Simulation summary

Experiment gives SiC (4H, P63mc) at ambient pressure a = 3.081, c = 10.085 Å and a density of 3.2 g/cm³. 4H-SiC [P63mc] (at 5 GPa) was studied in GGA-PBEsol, where its lattice constant a equals 3.054 Å, its lattice constant c equals 9.996 Å, its density equals 3.298 g/cm³, its mean distance to the nearest neighbour equals 1.870 Å, its shortest distance from Si to its first shell of neighbours equals 1.869 Å and its longest distance from Si to its first shell of neighbours equals 1.879 Å.

Cs4O7Rb2V2 [P21/c] was studied in PBE+U, where its lattice constant a equals 7.160 Å, its lattice constant b equals 9.897 Å, its lattice constant c equals 12.31 Å and its β of the conventional cell equals 123.9 °.

Within DFT-LDA, In2NP [P3m1] (pressure: 1.5 GPa) is found to have a lattice constant a of 3.770 Å, a lattice constant c of 18.80 Å, a density of 5.914 g/cm³ and a mean distance to the nearest neighbour of 2.254 Å.

In the lab, GeO2 (P3221) shows a = 4.989, c = 5.653 Å (single crystal, 295 K, single-crystal X-ray diffraction) and a density of 4.228 g/cm³ (α-quartz type, 298 K). alpha-quartz GeO2 was studied in GGA-PBEsol, where its lattice constant a equals 4.988 Å, its lattice constant c equals 5.691 Å, its density equals 4.251 g/cm³ and its mean distance to the nearest neighbour equals 1.752 Å.

In experiments on unstrained LiNbO3 (R-3c), a = 5.138, c = 13.499 Å (diffraction). In experiments on unstrained LiNbO3 (ilmenite, R3c), the density is 4.628 g/cm³ (single crystal). Within DFT-LDA, paraelectric LiNbO3 (under biaxial strain of -3% in the (0001) plane) is found to have a lattice constant a of 4.976 Å, a lattice constant c of 13.91 Å, a density of 4.939 g/cm³, a mean distance to the nearest neighbour of 1.863 Å, a shortest distance from O to its first shell of neighbours of 1.839 Å and a longest distance from O to its first shell of neighbours of 1.957 Å.

Within GGA-PBEsol, AgCu2Al3O6 [C2/m] (-1.5% biaxial strain in the (001) plane) is found to have a lattice constant a of 14.01 Å, a lattice constant b of 2.818 Å, a lattice constant c of 6.762 Å, a density of 5.635 g/cm³, a mean distance to the nearest neighbour of 1.885 Å and a shortest distance from Al to its first shell of neighbours of 1.868 Å.

Within r²SCAN, CNNbTa [P3m1] (uniaxially strained by +1.2% along [0001]) is found to have a lattice constant a of 2.994 Å, a lattice constant c of 5.800 Å, a density of 11.06 g/cm³, a mean distance to the nearest neighbour of 2.247 Å, a shortest distance from N to its first shell of neighbours of 2.260 Å and a longest distance from N to its first shell of neighbours of 2.277 Å.

Within GGA-PBEsol, InNbO4 [P-4m2] is found to have a lattice constant a of 3.504 Å, a lattice constant c of 5.449 Å, a density of 6.742 g/cm³ and a mean distance to the nearest neighbour of 2.019 Å.

Within PBE+U, Fe3Li3O8Sb [C2/m] is found to have a lattice constant a of 10.45 Å, a lattice constant b of 6.183 Å, a lattice constant c of 6.125 Å and a β of the conventional cell of 125.6 °.

Within GGA-PBEsol, Al4CHf8N3 [P-3m1] (under biaxial strain of +1.5% in the (0001) plane) is found to have a lattice constant a of 3.234 Å, a lattice constant c of 28.09 Å, a density of 10.38 g/cm³, a mean distance to the nearest neighbour of 2.413 Å, a shortest distance from Hf to its first shell of neighbours of 2.233 Å and a longest distance from Hf to its first shell of neighbours of 2.246 Å.

Sb4SeTe5 [P1] was studied in r2SCAN+D3(BJ), where its lattice constant a equals 4.237 Å, its lattice constant b equals 7.338 Å, its lattice constant c equals 10.51 Å, its density equals 6.290 g/cm³, its mean distance to the nearest neighbour equals 2.953 Å and its shortest distance from Sb to its first shell of neighbours equals 2.759 Å.

Within GGA-PBE, Ge3MoSi5W3 [Cm] (uniaxially strained by +1.6% along [001]) is found to have a lattice constant a of 7.999 Å, a lattice constant b of 4.619 Å, a lattice constant c of 9.411 Å, a density of 9.607 g/cm³, a mean distance to the nearest neighbour of 2.630 Å and a shortest distance from W to its first shell of neighbours of 2.628 Å.

Re2Se7TeW2 [P3m1] was studied in PBE+D3(BJ), where its lattice constant a equals 3.336 Å, its lattice constant c equals 25.34 Å, its density equals 9.661 g/cm³ and its mean distance to the nearest neighbour equals 2.544 Å.

Within rev-vdW-DF2, Mn2AsP2 [P63/mmc] is found to have a lattice constant a of 2.976 Å, a lattice constant c of 16.84 Å, a density of 6.347 g/cm³, a mean distance to the nearest neighbour of 2.299 Å, a shortest distance from As to its first shell of neighbours of 2.457 Å and a longest distance from As to its first shell of neighbours of 2.457 Å.

Al2C4Ta3Ti3 [P-3m1] was studied in GGA-PBE, where its lattice constant a equals 3.097 Å, its lattice constant c equals 18.93 Å, its density equals 8.329 g/cm³, its mean distance to the nearest neighbour equals 2.271 Å, its shortest distance from Ta to its first shell of neighbours equals 2.179 Å and its longest distance from Ta to its first shell of neighbours equals 2.226 Å.

Within r²SCAN, CeHf3Si4 [Pm] (uniaxially strained by -1% along [100]) is found to have a lattice constant a of 5.312 Å, a lattice constant b of 3.814 Å, a lattice constant c of 7.216 Å, a density of 8.953 g/cm³, a mean distance to the nearest neighbour of 2.611 Å and a shortest distance from Ce to its first shell of neighbours of 2.813 Å.

Within GGA-PBEsol, Li2RhScO4 [P-3m1] (at 5 GPa) is found to have a lattice constant a of 3.125 Å, a lattice constant c of 10.95 Å, a density of 4.047 g/cm³, a mean distance to the nearest neighbour of 1.819 Å, a shortest distance from O to its first shell of neighbours of 1.736 Å and a longest distance from O to its first shell of neighbours of 1.740 Å.

Experimentally, unstrained Sb2Se2Te (R3m) has a = 4.112, c = 29.495 Å (diffraction). Sb2Se2Te [R3m] (under biaxial strain of -1% in the (0001) plane) was studied in PBE+D3(BJ), where its lattice constant a equals 4.067 Å, its lattice constant c equals 28.89 Å, its density equals 6.369 g/cm³, its mean distance to the nearest neighbour equals 2.900 Å, its shortest distance from Se to its first shell of neighbours equals 2.813 Å and its longest distance from Se to its first shell of neighbours equals 2.998 Å.

NbO8V2W [Cmm2] (under biaxial strain of -1.2% in the (100) plane) was studied in GGA-PBEsol, where its lattice constant a equals 6.658 Å, its lattice constant b equals 6.609 Å, its lattice constant c equals 5.649 Å, its density equals 6.768 g/cm³, its mean distance to the nearest neighbour equals 1.926 Å and its shortest distance from V to its first shell of neighbours equals 1.867 Å.

Within GGA-PBEsol, Al2GaInN4 [Pm] (uniaxially strained by -0.75% along [100]) is found to have a lattice constant a of 5.214 Å, a lattice constant b of 3.224 Å, a lattice constant c of 5.626 Å, a density of 5.171 g/cm³, a mean distance to the nearest neighbour of 1.923 Å and a shortest distance from N to its first shell of neighbours of 1.860 Å.

Ba2BiNbO6 [P4/mmm] was studied in GGA-PBE, where its lattice constant a equals 4.329 Å, its lattice constant c equals 8.651 Å, its density equals 6.890 g/cm³, its mean distance to the nearest neighbour equals 2.269 Å, its shortest distance from Nb to its first shell of neighbours equals 1.928 Å and its longest distance from Nb to its first shell of neighbours equals 2.164 Å.

BiNbO8Sr4 [C2/m] was studied in GGA-PBE, where its lattice constant a equals 13.51 Å, its lattice constant b equals 4.345 Å, its lattice constant c equals 8.449 Å, its density equals 5.532 g/cm³, its mean distance to the nearest neighbour equals 2.190 Å and its β of the conventional cell equals 109.1 °.

Within r²SCAN, Ga3AlSb2As2 [Pmm2] (+2% biaxial strain in the (100) plane) is found to have a lattice constant a of 4.146 Å, a lattice constant b of 8.541 Å, a lattice constant c of 12.01 Å, a density of 4.914 g/cm³, a mean distance to the nearest neighbour of 2.562 Å and a shortest distance from Al to its first shell of neighbours of 2.499 Å.

Within r²SCAN, Ge2Si [P3m1] (+2% uniaxial strain along [11-20]) is found to have a lattice constant a of 3.940 Å, a lattice constant c of 19.47 Å, a density of 4.346 g/cm³, a mean distance to the nearest neighbour of 2.413 Å, a shortest distance from Si to its first shell of neighbours of 2.391 Å and a longest distance from Si to its first shell of neighbours of 2.429 Å.